DFT-r2SCAN predicts that KO3Cl (Pnma) has a volume of 17 Å³/atom. Experimentally, it has a volume of 17.35 Å³/atom (296 K, diffraction).

DFT-r2SCAN gives NaLiAg₂In₄S₈ (C2, #5) ((001) biaxial strain, ε = +1.5%) a volume of 25 Å³/atom.

DFT-PBE gives PbZn₂PSb (P4mm, #99) (at 4 GPa) a volume of 24 Å³/atom.

DFT-PBE gives ZrWHf₂N₄ (P-3m1, #164) a volume of 12 Å³/atom.

DFT-PBE gives Ge₂ZrTiO₆ (P4mm, #99) a volume of 14 Å³/atom.

DFT-PBEsol predicts that HfTi3CN (Amm2) (-2% uniaxial strain along [100]) has a volume of 13 Å³/atom.

DFT-PBE predicts that CoCu2Au3In6 (P2/m) has a volume of 21 Å³/atom.

GFN1-xTB (tight binding) gives In5Al2P2As5 (R3m) a volume of 25 Å³/atom.

DFT-PBE predicts that BiAlO₃ (R3m, #160) has a volume of 12 Å³/atom.

DFT-PBE predicts that Ga₅NP₄ (R3m, #160) has a volume of 19 Å³/atom.

PET-MAD-S 1.6 (machine-learned potential) gives PtZnSe₂ (C2/m, #12) a volume of 21 Å³/atom.

PET-OMat-S (machine-learned potential) gives CaCoO2 (P4/mmm) a volume of 12 Å³/atom.

DFT-r2SCAN predicts that TaNbCN (P3m1, #156) (+2.4% strain applied along the [0001] axis) has a volume of 11 Å³/atom.

SevenNet-0 (machine-learned potential) predicts that WMoO5 (Amm2) has a volume of 14 Å³/atom.

DFT-PBE predicts that CrB₄ (Pnnm, #58) has a volume of 7 Å³/atom. Measurements on CrB4 (Immm) find a volume of 7.48 Å³/atom (293 K, diffraction).

MACE-MPA-0 (machine-learned potential) gives SnSiO4 (C2) a volume of 19 Å³/atom.